DFT results

## MgLaSb2 (Pbcm, no. 57)
optB86b-vdW results
ΔHf: -0.78 eV atom⁻¹

## Zn4PtNi3 (P4/mmm, no. 123)
r2SCAN meta-GGA results
bulk modulus B: 176 GPa

## Mg2Y (Fd-3m, no. 227)
r2SCAN meta-GGA results
volume: 26.0 Å³/atom
measured: Mg2Y (P63/mmc): volume 25.47 Å³/atom (diffraction)

## Au2Ag3Rb(11-21) (P6/mmm, no. 191)
r2SCAN meta-GGA results
electron work function: 3.35 eV